compound; symmetry; system; measured; method; remark; result
NbRu2Ge; Fm-3m; -; -; rev-vdW-DF2; -; mean atomic volume 15.0 Å3/atom
Sr2SbBr; R-3m; -; -; PET-OMAD-S (machine-learned potential); -; mean atomic volume 35.3 Å3/atom
ordered Mg0.75Zn0.25O; Imm2; under 4 GPa; -; GGA-PBEsol; -; "lowest optical-branch frequency at the BZ center (negative for an imaginary mode) 170.4 cm^-1; direction-averaged lattice contribution to the thermal conductivity at room temperature 27.57 W/(m·K); orientation-averaged phonon thermal conductivity at room temperature for isotopically pure material 28.64 W/(m·K)"
Sn2GeSiO8; Cmmm; -; -; HSE06 hybrid DFT; -; theoretical min. direct gap 3.407 eV
BaSiP2O8; C2/m; -; -; r²SCAN+D4; -; theoretical E_gap 6.28 eV
Ba2TaVN6; Amm2; -; -; HSE12s; -; CBM effective mass 0.73 m₀
ordered AlAs0.25Sb0.75; P3m1; -; -; DFT-LDA; without LO-TO splitting; highest Γ-point phonon frequency 360 cm^-1
ordered Cd0.4Hg0.6Te; I-4m2; -; -; SevenNet-l3i5 (machine-learned potential); -; mean atomic volume 36.8 Å3/atom
Ta3In; P4/mmm; +2.4% equibiaxial strain in (100); -; r2SCAN meta-GGA; -; mean atomic volume 19.2 Å3/atom
LaIr2Ga2; I4/mmm; -; -; GGA-PBEsol; -; mean atomic volume 18.4 Å3/atom
BaAg2SiSe2S2; Fmm2; -; -; r2SCAN meta-GGA; -; CBM effective mass 0.21 m₀
K2OsO2Br2Cl2; Fmmm; -; -; r²SCAN+D3(BJ)-ATM; doubtful: the cell and its end members may not have kept one structure; energy relative to the composition-weighted average of K2OsO2Cl4 and K2OsO2Br4 in their I4/mmm forms 1.405 meV per atom
CaWS4; I41/a; -; -; r2SCAN meta-GGA; -; "crystal density 3.993 g/cm³; mean NN distance 2.324 angstrom; unit-cell parameter a 6.227 angstrom; unit-cell edge length c 15.11 angstrom; average nearest-neighbor distance around Ca (CN = 8) 3.025 angstrom"
Pt2SiGe3; P3m1; on the lattice of Sn2SiGe3; -; r2SCAN meta-GGA; doubtful: a control may not isolate what it is meant to, or may not be quite as described; DOS within ~0.2 eV of E_F 0.414 states/eV per atom
Mg2Hg2Te3Se; Fmm2; -; -; MS0; -; CBM effective mass 0.09 m₀
Ba4N2HI; R-3m; at the lattice parameters of Ba4N2HBr; -; GGA-PBEsol; -; lowest optical-branch frequency at the BZ center (negative for an imaginary mode) 24.43 cm^-1
BaAgBiS3; P21/m; -; -; r2SCAN meta-GGA; doubtful; direction-averaged hole mass m_h (harmonic mean) 1.542 m₀
RuCoNi2Si8; P4/mmm; -; -; GGA-PBEsol; -; "lowest optical-branch frequency at the BZ center (negative for an imaginary mode) 150.9 cm^-1; ab-plane electron-phonon resistivity at room temperature 27.63 μΩ-cm; ρ_ph(300 K) along c 28.58 μΩ-cm; λ_e-ph 0.670; electron mean free path λ (300 K) 6.386 nm"
Co2N; Pnnm; under +1.8% shear between [010] and [100]; -; PET-OMat-S (machine-learned potential); without LO-TO splitting; highest Γ-point phonon frequency 655 cm^-1
In2Ga3AsSb4; Imm2; -; -; PBEsol0+SOC; -; theoretical min. direct gap 0.533 eV
CdHgZn2S4; P-42m; -; -; vdW-DF-cx; -; mean atomic volume 22.6 Å3/atom
Li2TiO3; Imm2; -; -; GGA-PBEsol; doubtful; CBM effective mass 1.00 m₀
MgAgPtZn; F-43m; -; -; rMS-RPBEl; -; "DOS within ~0.2 eV of E_F 0.310 states/eV per atom; ⟨v_F⟩ 10.69 10⁵ m/s"
SrCu2Te2; I4/mmm; -; -; BLYP; -; direction-averaged hole mass m_h (harmonic mean) 0.556 m₀
Ni5Ge; P-1; -; -; WC; -; theoretical E_gap 0.00 eV
V6PtGa; Pm-3; -; -; HSE06 hybrid DFT; doubtful; DOS within ~0.2 eV of E_F 0.643 states/eV per atom
Pb3ZnSSe3; Amm2; -; -; HSE03; -; mean atomic volume 28.2 Å3/atom
ordered SnSe0.75S1.25; Cm; -; SnSe0.75S1.25 (alloy, P-3m1): optical gap = 1.71 eV (300 K, piezoreflectance); HSE06+D3(BJ); -; theoretical E_gap 1.69 eV
LaRh2SiAs; I4mm; -; -; PET-OMAD-S (machine-learned potential); -; compression modulus 134 GPa
MnP-type NiSi; -; under uniaxial strain of -2% in the [100] direction; unstrained NiSi (Pnma): volume = 12.10 Å³/atom (diffraction); HSE12; -; mean atomic volume 11.6 Å3/atom
cubic SrF2; Fm-3m; -; -; r2SCAN meta-GGA; -; highest Γ-point phonon frequency of the simulation cell 288.5 cm^-1
BiSbOS2; P4/nmm; +3% equibiaxial strain in (001), other strain components zero; -; r²SCAN+D3(BJ); -; lowest optical-branch frequency at the BZ center (negative for an imaginary mode) -193.4 cm^-1